Calculated properties

Calculations on rhombohedral MnSe in No. 166 with WC yield a highest spin moment of any atom of 4.179 μB.
Calculations on the (110) surface of MnNiO2 in P4/mmm (4.4 Å film) with GGA-PBE (remark: not the ground state) yield a highest spin moment of any atom of 4.197 μB.
With GGA-PBEsol, we obtain for a nitrogen atom occupying an oxygen lattice site (NO) (3-fold site) in high-temperature clinoenstatite (MgSiO<sub>3</sub>) (doped with 8.33% nitrogen) (remark: doubtful) a highest spin moment of any atom of 0.541 μB.
Calculations on a neutral nitrogen vacancy (VN) in w-BN in No. 186 (48-atom supercell) with r²SCAN (remark: doubtful) yield a highest spin moment of any atom of 0.399 μB.
Calculations on a gallium atom occupying a silicon lattice site (GaSi) in hexagonal ordered Sn<sub>1.5</sub>Si<sub>1.5</sub>N<sub>4</sub> in No. 174 (on 1 of 6 sublattice sites) with r²SCAN yield a highest spin moment of any atom of 0.173 μB.
Calculations on monoclinic Co<sub>2</sub>LiO<sub>4</sub> in No. 10 with vdW-DF2 yield a highest spin moment of any atom of 0.465 μB.
Calculations on the (11-20) surface of KCrS2 in R-3m (3.6 Å film) with GGA-PBEsol yield a highest spin moment of any atom of 2.549 μB.
Calculations on a boron atom occupying a germanium lattice site (BGe) (site 2 of 2) in orthorhombic SnGe<sub>2</sub>SiO<sub>8</sub> in No. 44 (doped with 16.7% boron) with GGA-PBEsol yield a highest spin moment of any atom of 0.280 μB.
Calculations on a (11-20) slab of hexagonal VC in No. 187 (7.0 Å thick film) with GGA-PBEsol yield a highest spin moment of any atom of 0.000 μB.
With r²SCAN+rVV10, we obtain for an ultrathin sheet of orthorhombic CrI<sub>2</sub> (thickness of 2 layers) a highest spin moment of any atom of 3.837 μB.
Calculations on an ultrathin sheet of tetragonal MoV<sub>2</sub>WO<sub>10</sub> in No. 81 (thickness of 2 layers) with GGA-PBE yield a highest spin moment of any atom of 0.914 μB.
Calculations on a (110) slab of cubic LiGd in No. 221 (5.2 Å thick film) with r²SCAN+D4 yield a highest spin moment of any atom of 7.336 μB.
With GGA-PBE, we obtain for a neutral aluminum vacancy (VAl) in tetragonal AlLaO<sub>3</sub> in No. 140 (40-atom supercell) a highest spin moment of any atom of 0.197 μB.
With LDA, we obtain for rhombohedral NiMgO<sub>2</sub> in No. 166 a highest spin moment of any atom of 1.504 μB.
With HSE06, we obtain for a sheet of MgMnZn2Cl8 a highest spin moment of any atom of 4.498 μB.
With HSE06+D3(BJ), we obtain for a neutral indium vacancy (VIn) in InAs (32-atom supercell) a highest spin moment of any atom of 0.220 μB.
Calculations on post-perovskite IrCaO<sub>3</sub> with GGA-PBE (remark: doubtful) yield a highest spin moment of any atom of 0.319 μB.
With GGA-PBE, we obtain for a neutral germanium vacancy (VGe) (site 1 of 3) in monoclinic SnGe<sub>3</sub>Si<sub>2</sub>N<sub>8</sub> in No. 6 (28-atom supercell) (remark: doubtful) a highest spin moment of any atom of 0.364 μB.
Calculations on rhombohedral FeBiO<sub>3</sub> with GGA-PBE yield a highest spin moment of any atom of 3.522 μB. In experiments on it, the ordered moment is 4.11 μB (rhombohedrally distorted perovskite, single crystal, for Fe).
Calculations on triclinic ZnMnO<sub>2</sub> in No. 1 with revPBE yield a highest spin moment of any atom of 4.323 μB.
With HSE06, we obtain for VFeO<sub>4</sub>-II (remark: not the ground state) a highest spin moment of any atom of 4.243 μB. Measurements on VFeO4 (P-1) find an ordered moment of 4.51 μB (for Fe, the largest of three sites, along the ellipse's major axis, at 2 K, by neutron diffraction).
Calculations on ZnCr2O2Se2 in Cm with GGA-PBEsol yield a highest spin moment of any atom of 2.499 μB.
Calculations on a neutral oxygen vacancy (Vac<sub>O</sub>) (site 8 of 8) in monoclinic V<sub>2</sub>NbTaO<sub>10</sub> in No. 6 (28-atom supercell) with GGA-PBE yield a highest spin moment of any atom of 1.093 μB.
With r²SCAN, we obtain for a lead atom occupying an aluminum lattice site (PbAl) (site 1 of 2) in rhombohedral Al<sub>2</sub>TiYO<sub>6</sub> in No. 146 (doped with 12.5% lead) a highest spin moment of any atom of 0.819 μB.
With HSE06, we obtain for monoclinic V<sub>2</sub>TaMoO<sub>8</sub> in No. 8 a highest spin moment of any atom of 1.485 μB.
With GGA-PBE, we obtain for a (010) slab of monoclinic SnCoNa<sub>2</sub>O<sub>4</sub> in No. 12 (4.7 Å thick film) a highest spin moment of any atom of 2.410 μB.
Calculations on a (100) slab of monoclinic NiNaO<sub>2</sub> (5.0 Å thick film) with optB88-vdW (remark: doubtful: the cells may differ in a second way, such as a distortion that only some of them made, so their differences needn't come from the stated change) yield a highest spin moment of any atom of 0.626 μB.
With r²SCAN, we obtain for a neutral silicon vacancy (VSi) in tetragonal Mg<sub>2</sub>GeSiN<sub>4</sub> in No. 82 (40-atom supercell) (remark: doubtful) a highest spin moment of any atom of 0.585 μB.
With GGA-PBEsol, we obtain for a molybdenum atom occupying a niobium lattice site (MoNb) in rhombohedral NbTaLi<sub>2</sub>O<sub>6</sub> in No. 146 (on 1 of 4 sublattice sites) (remark: doubtful) a highest spin moment of any atom of 0.411 μB.
Calculations on a neutral Ge vacancy in Mg4SiGe in P4/mmm (24-atom cell) with LDA yield a highest spin moment of any atom of 0.000 μB.
With GGA-PBE, we obtain for tetragonal Fe<sub>2</sub>MnO<sub>4</sub> in No. 141 a highest spin moment of any atom of 3.767 μB. Measurements on Fe2MnO4 (spinel, Fd-3m) find an ordered moment of 4.6 μB (for Mn, 4.2 K, tetrahedral A site, neutron diffraction).
With PBEsol+U, we obtain for a (0001) slab of ilmenite TiNiO<sub>3</sub> (18.4 Å thick film) a highest spin moment of any atom of 1.700 μB.